According to optB86b-vdW, Ni3AgSn2Sb (space group Cm) (+1.5% biaxial strain in the (100) plane) has a computed band gap of 0.00 eV.

At the rev-vdW-DF2 level, SbSe2 (space group C2/m) (on the lattice of AsSe2) (remark: doubtful: it relaxed to a cell whose proportions differ from the given one's by over 8%) shows a mean electron effective mass of 0.22 electron masses.

According to HSE, RbClF6 (space group R-3m) has a computed smallest direct gap of 4.625 eV.

At the r²SCAN level, TiTa2Nb6 (space group P-31m) (on the lattice of TiTa2Mo6) shows a density of states within about 0.2 eV of the Fermi level of 1.171 states/eV per atom.

According to DFT-LDA, MnPd2 (space group Cmcm, orthorhombic) (remark: not the ground state) has a net magnetic moment of 1.44 μB per atom.

According to GGA-PBEsol, Co2Sn3 (space group P-4c2, tetragonal) (+2% equibiaxial strain in (001), other strain components zero) (remark: doubtful) has a net magnetic moment of 0.23 μB per atom.

At the r2SCANh level, RaMoF6 (space group R-3m, rhombohedral) ((11-20) plane strained biaxially by -1%) shows a net magnetic moment of 0.25 μB per atom.

At the N12 level, Ir4Mn (space group R-3m, rhombohedral) (remark: not the ground state) shows a volume of 13.5 Å³ per atom.

According to DFT-LDA, ZrSn3S5Te3 (space group P3m1, trigonal) (at 1.5 GPa) has a density of states within about 0.4 eV of the Fermi level of 0.270 states/eV per atom.

According to SevenNet-0+D3(BJ) (machine-learned potential), Ba5BiSbO2 (space group Cm, monoclinic) has a formation energy of -1.71 eV per atom.

According to DFT-LDA, Ag12Zn3Sn (space group P4/mmm) has a density of states within about 0.4 eV of the Fermi level of 0.261 states/eV per atom.

At the GGA-PBEsol level, TaNb3P4 (space group P21/m, monoclinic) (at 3 GPa) shows a volume of 15.7 Å³ per atom.

According to TASK, MgCd2Te3 (space group C2, monoclinic) (+4.5% shear deformation between [100] and [010]) has a hole mass (harmonic mean over directions) of 0.430 m_e.

According to MACE-MPA-0 (machine-learned potential), Au2HgSiS3Se (space group Cm, monoclinic) (remark: doubtful: it relaxed to a cell whose proportions differ from the given one's by over 8%) has a formation energy of -0.22 eV per atom.

At the DFT-LDA level, MnPdTe (space group R3m, rhombohedral) (remark: doubtful: it includes the strain energy of another functional's geometry) shows a formation energy of 0.03 eV per atom.

At the EAM (force field) level, Ag9Cu (space group P4/m, tetragonal) shows a lowest optical phonon at the zone centre (negative if imaginary) of 81.28 cm⁻¹.

According to HSE, Ag2CuAl6 (space group Immm) has a formation energy of -0.05 eV per atom.

According to MACE-MPA-0 (machine-learned potential), Zr3Ni3Al2Ga (space group Amm2) has a lowest optical phonon at the zone centre (negative if imaginary) of 118.3 cm⁻¹.

At the HSE level, Pt3In (space group I4/mmm, tetragonal) shows a computed band gap of 0.00 eV. Experiment gives Pt3In (Cu3Au type, Pm-3m) a band gap of 0 eV (a metal, no gap).

At the r²SCAN level, LaYTa2O8 (space group I-4, tetragonal) shows a formation energy of -3.55 eV per atom.

According to AM05, BaZrSn2O7 (space group C2, monoclinic) (remark: doubtful: it includes the strain energy of another functional's geometry) has a formation energy of -2.21 eV per atom.

According to GGA-PBEsol, GaAl3N4 (space group P-43m, cubic) (remark: doubtful) has a hole mass (harmonic mean over directions) of 0.628 m_e.

At the r²SCAN level, MoO3-II (space group P21/m) (+1.5% shear strain between [100] and [010]) (remark: doubtful) shows a hole mass (harmonic mean over directions) of 1.704 m_e.

At the rVV10 level, HfZrVS6 (space group Cm, monoclinic) (antiferromagnetic order between adjacent (010) planes) shows a volume of 21.4 Å³ per atom.

At the GGA-PBEsol level, scheelite ZrGeO4 (+2.25% shear deformation between [100] and [001]) (remark: doubtful) shows a hole mass (harmonic mean over directions) of 1.429 m_e.

At the AK13 level, massicot (PbO) shows a median energy of the optical transitions of 6.053 eV.

According to HSE, calcite-type GaBO3 (space group R-3c, rhombohedral) has a volume of 8.6 Å³ per atom. Experimentally, it has a volume of 8.53 Å³/atom (100 K, diffraction).

According to GGA-PBEsol, Pd9Ni2Au (space group P4/mmm) (at 9 GPa) has a density of states within about 0.4 eV of the Fermi level of 1.452 states/eV per atom, a spin polarisation near the Fermi level of -30.38 %, a largest spin moment on one atom of 0.794 μB, a magnetocrystalline anisotropy (positive for an easy axis) of 0.001 meV/atom, a magnetocrystalline anisotropy per volume (positive for an easy axis) of 0.016 MJ/m³ and an orbital moment of the most magnetic element of 0.097 μB.

At the revM06 level, chalcopyrite CdSiAs2 (space group I-42d) shows a computed band gap of 2.79 eV. In the lab, it shows a band gap of 1.52 eV (chalcopyrite, 300 K, direct, undoped).

At the GGA-PBEsol level, Cd3MgS2Te2 (space group Pm, monoclinic) shows a formation energy of -0.59 eV per atom.

According to PET-OMat-S (machine-learned potential), RuAl2 (space group I4/mmm) (+0.75% biaxial strain in the (100) plane) has a volume of 14.1 Å³ per atom.

At the MACE-MPA-0 (machine-learned potential) level, ScMo5 (space group C2/m, monoclinic) shows a bulk modulus of 254 GPa.